DFT results

Crystal & Symmetry & System & lab value & Theory & Formation enthalpy [eV/atom] \\
\hline
ScRuH$_{3}$ & Pm-3m, No. 221 & - & - & r2SCAN+rVV10 & -0.43 \\
CsLuZnSe$_{3}$ & Cmcm, No. 63 & - & - & r2SCAN+rVV10 & -1.62 \\
Sc2Ti2O7 & C2/m & - & - & r²SCAN & -3.58 \\
Sc$_{2}$GeSe & I4$_{1}$/amd, No. 141 & - & - & r²SCAN & -1.43 \\
ZrSe$_{2}$ & P-3m1, No. 164 & - & - & HSE06+D3 & -1.54 \\
NiMnF$_{6}$ & R-3, No. 148 & - & - & HSE & -2.46 \\
LiCr$_{2}$P$_{5}$O$_{16}$ & Pc, No. 7 & - & - & r2SCAN+U & -2.47 \\
Sc$_{4}$ZnGa$_{12}$ & Im-3m, No. 229 & - & - & r²SCAN & -0.41 \\
SrYGa$_{3}$O$_{7}$ & Cmm2, No. 35 & - & - & r²SCAN & -2.67 \\
SbTeSe$_{4}$ & P2/m, No. 10 & - & - & optB88-vdW & -0.07 \\
BiRhS & P2$_{1}$3, No. 198 & - & - & r2SCAN+rVV10 & -0.52 \\
MgRuB & Pnma, No. 62 & - & - & r²SCAN & -0.18 \\
Ba$_{2}$MgSeO$_{6}$ & Fm-3m, No. 225 & - & - & r²SCAN & -2.25 \\
B32 LiAl & - & - & formation enthalpy = -48.6 kJ/mol (experimental value quoted from Barin's thermochemical tables) & r²SCAN & -0.19 \\
Cu$_{16}$Cd$_{8}$ZrSn$_{7}$Te$_{32}$ & I-42m, No. 121 & - & - & r2SCAN+rVV10 & -0.26 \\
Y3Fe2Ga3O12 & Ia-3d & - & - & r²SCAN & -2.70 \\
CrGeSbO$_{6}$ & P4$_{2}$nm, No. 102 & - & - & HSE & -1.79 \\
LaCuOS & P4/nmm, No. 129 & - & - & r²SCAN & -2.27 \\
CsCl-type LaMg & - & - & formation enthalpy = -24.3 kJ/mol, or -0.126 eV/atom (298 K) & r²SCAN & -0.12 \\
Bi16AuSc15S48 & R3 & - & - & r²SCAN & -1.19 \\
KGdCu2P2 & P-3m1 & - & - & r²SCAN & -0.85 \\
LuMoO4 & P-1 & no spin & - & r2SCAN+rVV10 & -2.88 \\
Sc$_{2}$CS & R-3m, No. 166 & - & - & r²SCAN & -1.55 \\
MgHg$_{3}$Se$_{4}$ & P-43m, No. 215 & - & - & r2SCAN+rVV10 & -0.52 \\